Simulation summary

| compound | symmetry | case | functional | remark | result | observed |
|---|---|---|---|---|---|---|
| Ti3MoAl2 | P-3m1 | - | r²SCAN | - | V/N 15.9 Å3/atom | - |
| defect chalcopyrite cadmium gallium telluride | - | - | r2SCAN+rVV10 | - | V/N 32.1 Å3/atom | volume = 31.32 Å³/atom (diffraction) |
| CaTeO4 | Pbcn | - | r²SCAN | without LO-TO splitting | highest phonon wavenumber at q = 0 (without LO–TO splitting) 804 cm-1 | - |
| Cs2PbBi2 | Ibam | (130) surface plane | r2SCAN+rVV10 | - | γ_surf 0.21 J/m^2 | - |
| TiCu2P | I4_1/amd | - | r²SCAN | - | modulus of rigidity 74 GPa; Young's modulus 194 GPa | - |
| alpha-thorium disilicide | - | - | GGA-PBEsol | - | modulus of rigidity 49 GPa; Young's modulus 129 GPa | - |
| Ta5Te2 | I4/mmm | - | r2SCAN+rVV10 | - | V/N 21.1 Å3/atom | - |
| KLiZnO2 | C2/m | - | r²SCAN | - | modulus of rigidity 36 GPa; Young's modulus 92 GPa | - |
| Ag2GaTe3 | Cc | - | r²SCAN | - | E_f -0.21 eV atom⁻¹ | - |
| KZnP | P6_3/mmc | - | r²SCAN | - | V/N 24.1 Å3/atom | volume = 24.48 Å³/atom (diffraction) |
| Lu7FeW8O32 | P1 | - | r2SCAN+U | - | modulus of rigidity 66 GPa; Young's modulus 174 GPa | - |
| NaMnFe2(PO4)3 | C2/c | - | r2SCAN+U | - | mass density 3.58 g/cm³; decomposition energy ΔEd (compound minus competing phases) -9 meV atom⁻¹ | density = 3.62 g/cm³ (alluaudite, calculated from X-ray cell) |
| Ba2NdBiO6 | C2/m | - | HSE | 4f levels left out | computed band gap 3.49 eV | - |
| Nb3Cu2 | I4/mmm | (110) surface | GGA-PBEsol | - | γ_surf 2.16 J/m^2 | - |
| Ti2Pd9Bi | P4/mmm | - | r²SCAN | - | computed band gap 0.00 eV | - |
| Ti9O2N4 | C2/m | - | r²SCAN | - | V/N 11.3 Å3/atom | - |
| Hf4ZrC5 | I4/m | (310) surface plane | r²SCAN | on (310), C next to Hf, H to C and Hf | CH4 dissociation barrier relative to the adsorbed molecule at the r2SCAN level 1.24 eV; ΔE‡_diss from CH4(g) (r²SCAN) 1.115 eV; TS energy for CH4 bond scission calculated with the r2SCAN meta-GGA 1.11 eV | - |
| epsilon-tungsten hemicarbide | - | - | r²SCAN | - | surface energy γ of the lowest-energy face in its most stable termination at the carbon-rich limit 2.49 J/m^2; WF of the most easily formed facet in its most stable termination at the carbon-rich chemical potential limit 4.72 eV | - |
| SrPd3O6 | Cmmm | - | a search for hops corrected in HSE06 (with a learned potential, which alone relaxed some or all structures) | - | lowest barrier to long-range interstitial Cu migration with the HSE06 hybrid functional 0.536 eV | - |
| NaSi2N3 | Cmc2_1 | - | r2SCAN+rVV10 | - | V/N 10.5 Å3/atom | volume = 10.59 Å³/atom (293 K, diffraction) |
| BaAuGa2Ge | I4mm | - | r²SCAN | - | E_f -0.58 eV atom⁻¹ | - |
| BiPd2Te2 | P63/mmc | - | r2SCAN+rVV10 | - | modulus of rigidity 22 GPa; Young's modulus 59 GPa | - |
| Mg2Cd2Te3Se | P-4m2 | - | r²SCAN | - | computed minimum direct band gap 1.74 eV | - |
| CaBi2Te4 | R-3m | - | r²SCAN | - | E_f -0.72 eV atom⁻¹ | - |